{"compound": "S1 Se1 Te4 Zn6", "space_group": "I222", "system": "-1.6% (010) biaxial strain", "method": "RS-DDH", "calculated E_gap [eV]": 0.98}
{"compound": "Ba2RuInO6", "space_group": "Fm-3m", "method": "B1WC", "remark": "not the ground state", "calculated E_gap [eV]": 2.07}
{"compound": "orthorhombic lanthanum yttrium oxide", "space_group": "Pnma", "method": "evGW0@PBEsol", "calculated E_gap [eV]": 7.97}
{"compound": "Ba5P4", "space_group": "Cmce", "system": "-1.5% biaxial strain in the (001) plane", "method": "r2SCAN", "calculated E_gap [eV]": 1.18}
{"compound": "Be2 Se5 Sn1 Zn2", "space_group": "Imm2", "method": "r2SCAN", "calculated E_gap [eV]": 0.63}
{"compound": "Cl6 Cu2 Zr1", "space_group": "R3", "method": "DD-r²SCANH", "calculated E_gap [eV]": 3.85}
{"compound": "Br2 Cl1 In1 Mg1", "space_group": "P4/mmm", "system": "under uniaxial strain of +1% in the [110] direction", "method": "HSE06", "calculated E_gap [eV]": 3.55}
{"compound": "Hf2 Pd1 W1", "space_group": "P4/mmm", "system": "under uniaxial strain of +1.5% in the [110] direction", "method": "TPSS", "calculated E_gap [eV]": 0.00}
{"compound": "Ge1 H1 In1 Sr1", "space_group": "P3m1", "system": "at the lattice parameters of SrInSnH", "method": "r2SCAN", "calculated E_gap [eV]": 0.32}
{"compound": "Co2PtAl3", "space_group": "P4/mmm", "method": "r2SCAN", "calculated E_gap [eV]": 0.00}
{"compound": "Al2 As6 Ga5 Sb1", "space_group": "R3m", "system": "under uniaxial strain of +3% in the [11-20] direction", "method": "r2SCAN", "remark": "doubtful: so small a gap may close between the k-points", "calculated E_gap [eV]": 0.02}
{"compound": "Mo1 Ni3 Ru3 Ti1", "space_group": "P4mm", "method": "HSE06", "calculated E_gap [eV]": 0.00}
{"compound": "Ir1 Mg1 Sc2", "space_group": "P4/mmm", "system": "at the lattice parameters of MgSc2Ni", "method": "r2SCAN", "calculated E_gap [eV]": 0.00}
{"compound": "Al2 Ga1 La1 Zn1", "space_group": "Imm2", "method": "mBEEF", "calculated E_gap [eV]": 0.00}
{"compound": "Cl2 S1 Sr2", "space_group": "P-3m1", "method": "HSE06+D3(BJ)", "calculated E_gap [eV]": 4.87}
{"compound": "As2 Ga6 P3 Sb1", "space_group": "P3m1", "method": "PBEsol", "calculated E_gap [eV]": 0.00}
{"compound": "Cu3 Ni1", "space_group": "Pmm2", "system": "at the lattice parameters of Cu3Al", "experimental value": "unstrained Cu0.75Ni0.25 (alloy, Fm-3m): band gap 0 eV (metallic, no gap)", "method": "r2SCAN", "calculated E_gap [eV]": 0.00}
{"compound": "Al1 In1 O6 W1", "space_group": "P312", "system": "+1% (10-10) biaxial strain", "method": "BEEF-vdW", "calculated E_gap [eV]": 2.16}
{"compound": "CaScTeSe", "space_group": "R3m", "method": "r2SCAN", "calculated E_gap [eV]": 0.00}
{"compound": "Sr2ScNbO6", "space_group": "Fm-3m", "method": "HSE06", "calculated E_gap [eV]": 4.33}
{"compound": "LiZn2AlO4", "space_group": "I-42m", "method": "HSE06", "calculated E_gap [eV]": 4.35}
{"compound": "Al1 Pd3", "space_group": "Immm", "method": "PBEsol+DMFT", "calculated E_gap [eV]": 0.00}
{"compound": "CrB-type YGe", "space_group": "Cmcm", "system": "+1.6% (001) biaxial strain", "experimental value": "unstrained YGe (Cmcm): band gap 0 eV (metallic, no gap)", "method": "HSE06", "calculated E_gap [eV]": 0.00}
{"compound": "C2 La1 N1 Y2", "space_group": "P-3m1", "method": "HSE06", "calculated E_gap [eV]": 0.00}
{"compound": "Al3 Rh1", "space_group": "Pmmn", "method": "r2SCAN", "calculated E_gap [eV]": 0.00}
{"compound": "Cl3 Na1 V1", "space_group": "P6_3/mmc", "method": "WC", "remark": "not the ground state; doubtful: the gap is so narrow that the bands may be crossed or inverted", "calculated E_gap [eV]": 0.05}
{"compound": "In1 N4 Sc2 Y1", "space_group": "R3m", "method": "vdW-DF-cx", "calculated E_gap [eV]": 0.73}
{"compound": "Pb2GeSi", "space_group": "I212121", "method": "HSE06", "calculated E_gap [eV]": 0.00}
{"compound": "alpha-beryllium oxide", "system": "-2% (10-10) biaxial strain", "experimental value": "unstrained BeO (wurtzite, P63mc): band gap 10.6 eV", "method": "MS-B86bl", "calculated E_gap [eV]": 8.18}
{"compound": "Ge1 Pd2 Sb1", "space_group": "Pmc2_1", "system": "at the lattice parameters of Rh2GeSb", "method": "HISS+SOC", "calculated E_gap [eV]": 0.00}
{"compound": "Bi2 Ca1 O6 Sr1", "space_group": "R3", "method": "HSE06", "calculated E_gap [eV]": 3.30}
{"compound": "Be1 Cd3 Se1 Te3", "space_group": "R3m", "method": "HSE06", "calculated E_gap [eV]": 1.86}